DFT results

| crystal | space group | system | functional | remark | result | experiment |
|---|---|---|---|---|---|---|
| chalcopyrite BeCN2 | I-42d | temperature: 300, grain: 20 | Boltzmann equation in the hybrid HSE06 | - | average lattice thermal conductivity at room temperature from the Boltzmann transport equation (HSE06) 507.12 W/(m·K); phonon thermal conductivity κph in the direction where it is lowest, from the Boltzmann equation with HSE06 at room temperature 497.87 W/(m·K); lattice thermal conductivity anisotropy ratio κ_max/κ_min at room temperature (BTE, HSE06) 1.06; HSE06-BTE average phonon linewidth normalized by frequency at room temperature 0.07 %; off-diagonal fraction κOD/κL at room temperature from phonon Boltzmann transport at the HSE06 level 0.18 %; directionally averaged HSE06 κL at room temperature with 20 nm grains 45.1 W/(m·K) | - |
| Na2Ni3O7 | P-1 | - | r2SCAN+U+rVV10 | - | incompressibility 100 GPa | - |
| InS2Tl | P63/mmc | - | r²SCAN | - | V/N 24.2 Å^3/atom | InS2Tl (R-3m): volume 23.39 Å³/atom (diffraction) |
| NdTiSbO6 | P312 | - | r2SCANh | without LO-TO splitting | maximum zone-center phonon frequency (no LO-TO splitting) 703 cm⁻¹ | - |
| AlBNiO4 | Pnma | temperature: 300 | r2SCAN+U | - | 4-phonon to total scattering rate ratio τ_4ph⁻¹/τ_tot⁻¹ for heat-carrying modes (phonon BTE, r2SCAN+U, 300 K) 2.9 %; phonon mean free path at 50% cumulative lattice thermal conductivity at room temperature (BTE, r2SCAN+U) 55.6 nm | - |
| RePt3 | R-3m | - | r²SCAN | - | formation energy from the elements -0.09 eV/atom | - |
| B2Mg2ScY | P-4m2 | - | r²SCAN | - | crystallographic density Dx 3.21 g/cc; decomposition energy (negative if stable) 390 meV per atom; energy of cohesion 4.10 eV/atom; D(EF) 0.02 per eV per atom | - |
| BC14NSi16 | Pmm2 | - | r²SCAN | - | V/N 10.4 Å^3/atom | - |
| N | P42/mnm | - | rev-vdW-DF2 | - | formation energy from the elements -0.05 eV/atom | - |
| Ac3Os | R-3c | - | r²SCAN | - | formation energy from the elements -0.08 eV/atom | - |
| Al31Fe8Ir3Os5 | Pmm2 | - | r²SCAN | - | modulus of elasticity in shear 127 GPa; Young's modulus E 308 GPa | - |
| Ag2GeS4Zn | P-42m | - | r²SCAN | - | magnetic moment 0.00 μB/atom | - |
| VO | P63/mmc | - | HSEsol | - | site magnetic moment (max.) 2.04 Bohr magnetons; magnetization 0.00 T | - |
| P2S4SrY5 | P63/mmc | - | r2SCAN, for the best-conducting or the mean polarisation | - | lowest plasmon energy for the most conductive or the average polarisation 1.92 eV | - |
| TiReAl2 | Fm-3m | - | r²SCAN | - | magnetic moment 0.00 μB/atom | - |
| W3Mo | Pm-3n | (100) surface | r²SCAN | - | γ_surf 3.48 J/m² | - |